## HgBr (I4/mmm), -1.6% uniaxial strain along [100]
r2SCAN+D3(BJ) results
volume per atom: 30.4 Å³ per atom
observed: unstrained HgBr (I4/mmm): volume = 30.00 Å³/atom (diffraction)

## wurtzite aluminum antimonide (No. 186)
PET-MAD-S 1.6+D3(BJ) (machine-learned potential) results
volume per atom: 29.1 Å³ per atom
observed: AlSb (F-43m): volume = 28.86 Å³/atom (diffraction)

## trigonal Al3Pt2 (No. 164), at 16 GPa
EAM (force field) results
volume per atom: 14.8 Å³ per atom

## Hf4C3N (Pm-3m)
PET-OMAD-S (machine-learned potential) results
volume per atom: 12.0 Å³ per atom

## tetragonal IrRuGeSi (No. 99)
GGA-PBEsol results
volume per atom: 13.4 Å³ per atom

## wurtzite GaAs (P63mc)
GGA-PBE results
volume per atom: 24.0 Å³ per atom
observed: GaAs (F-43m): volume = 22.59 Å³/atom (diffraction)

## VNbC2 (Imma)
PET-OMat-S (machine-learned potential) results
volume per atom: 10.3 Å³ per atom

## rhombohedral Hf3Si3N8 (No. 146), ε_[1-100] = +1%, uniaxial
GGA-PBEsol results
volume per atom: 11.5 Å³ per atom

## orthorhombic TlSbZr2O6 (No. 38)
MACE-MPA-0 (machine-learned potential) results
volume per atom: 15.1 Å³ per atom

## alpha-cristobalite silica (No. 92), ε_[110] = +1%, uniaxial
non-SCC DFTB (tight binding) results
volume per atom: 13.7 Å³ per atom
observed: unstrained SiO2 (P41212): volume = 14.11 Å³/atom (10 K, diffraction)

## wurtzite beryllium telluride, ε_[11-20] = -0.75%, uniaxial
DFT-LDA results
volume per atom: 21.4 Å³ per atom

## orthorhombic tin dioxide (No. 20)
MACE-MPA-0 (machine-learned potential) results
volume per atom: 23.3 Å³ per atom
observed: SnO2 (P42/mnm): volume = 11.92 Å³/atom (diffraction)